Calculated properties

C6Cl4O2 in P21/c, at 4.5 GPa by HSE06+D3(BJ) => calculated band gap 1.99 eV
trigonal InGa3PAs3 in No. 156 by HSE06 => calculated band gap 0.84 eV
monoclinic Hf2Fe7 in No. 12 by r²SCAN => lattice constant a 4.803 Å, lattice constant b 8.389 Å, lattice constant c 6.314 Å, density 10.12 g/cm³, mean distance to the nearest neighbour 2.522 Å, β of the conventional cell 105.3 °
CuHgAlTe3 in Cm by GGA-PBEsol => elastic Debye temperature 194.8 K
Mn6ZnSn in P-6m2 by GGA-PBEsol (remark: not the ground state) => net magnetic moment 0.85 μB per atom
rhombohedral HfTiCSi in No. 160 by SevenNet-l3i5 (machine-learned potential) => elastic constant C44 81.86 GPa, Poisson's ratio (Hill average) 0.308, longitudinal speed of sound in a polycrystal 5.894 km/s, transverse speed of sound in a polycrystal 3.101 km/s, elastic Debye temperature 424.9 K
α-WB in No. 141 by PET-OMat-S (machine-learned potential) => formation energy -0.35 eV per atom [lab value: formation enthalpy = -17 kcal/mol, or -0.369 eV/atom (298 K)]
NbCo3NiAg in R3m by GGA-PBEsol => volume 12.2 Å³ per atom
rhombohedral La5As4Bi in No. 166 by r²SCAN => formation energy -1.74 eV per atom
cubic SrIn5O8 in No. 216 by GGA-PBEsol => density of states within about 0.4 eV of the Fermi level 0.089 states/eV per atom
Ga2Se2Te in I41md, -0.5% biaxial strain in the (100) plane by HSE06 => volume 29.2 Å³ per atom [lab value: unstrained Ga2Se2Te (I41md): volume = 28.26 Å³/atom (diffraction)]
monoclinic Ni5S5O3 in No. 8 by LDA => density of states within about 0.4 eV of the Fermi level 0.656 states/eV per atom
orthorhombic Sc2BiSe in No. 59 by r²SCAN => calculated band gap 0.00 eV
orthorhombic TaGa2O4 in No. 74, at the lattice parameters of VGa2O4 by GGA-PBEsol => density of states within about 0.4 eV of the Fermi level 0.453 states/eV per atom
rhombohedral Ti3MoN4 in No. 166, +3% (0001) biaxial strain by LDA => density of states within about 0.2 eV of the Fermi level 0.512 states/eV per atom
monoclinic InGaAlSb3 in No. 8, +1.5% [001] uniaxial strain by r²SCAN => lowest optical phonon at the zone centre (negative if imaginary) 49.92 cm⁻¹
MnMoPtNi in Pmmm by MS-PBEl (remark: doubtful) => net magnetic moment 0.26 μB per atom
cubic Co3Ga in No. 221, +1% (001) biaxial strain by GGA-PBEsol => density 9.250 g/cm³, mean distance to the nearest neighbour 2.490 Å, shortest distance from Ga to its first shell of neighbours 2.490 Å, longest distance from Ga to its first shell of neighbours 2.524 Å, strain normal to the (001) plane -1.706 %
CaTl2I4 in C2/m by GGA-PBEsol => calculated band gap 2.81 eV
monoclinic Ba3Ga4Ge2 in No. 12 by GGA-PBEsol => volume 27.5 Å³ per atom
CaTl2Bi2 in I4/mmm by HISS => calculated band gap 0.00 eV
monoclinic FeCo3Pt3 in No. 8 by HSE06 => calculated band gap 0.00 eV
tetragonal Mo10B4AsP in No. 97, -1% [100] uniaxial strain by r2SCAN+D3(BJ) => calculated band gap 0.00 eV
β-KrF2 in No. 136, at 3 GPa by r2SCAN+D3(BJ) => mean electron effective mass 0.87 electron masses
Nb5Ir in Cmmm, at 8 GPa by LDA (VWN) => density of states within about 0.2 eV of the Fermi level 0.589 states/eV per atom
C6H5FN2 in P-1 by r2SCAN+D3(BJ) => volume 10.0 Å³ per atom
Ag2CuAl in P4/mmm by HSE06 (remark: doubtful: it relaxed to a cell whose proportions differ from the given one's by over 8%; without LO-TO splitting) => highest zone-center phonon frequency 239 cm⁻¹
orthorhombic KH2OCl in No. 51 by r²SCAN => calculated smallest direct gap 5.691 eV
monoclinic Ge3Si in No. 11, -1% (001) biaxial strain by CHGNet 0.3.0 (machine-learned potential) => lowest optical phonon at the zone centre (negative if imaginary) 37.84 cm⁻¹
tetragonal Ba2Pb2Sb2O in No. 139 by LDA => density of states within about 0.2 eV of the Fermi level 0.185 states/eV per atom
triclinic NaLi3O4 in No. 1, P1-ordered by GGA-PBEsol (remark: doubtful: the cells may differ in a second way, such as a distortion that only some of them made, so their differences needn't come from the stated change) => energy relative to the Cm order -28.14 meV/atom
monoclinic C24H16N2 in No. 14 by r2SCAN+rVV10 => hole mass (harmonic mean over directions) 3.169 m_e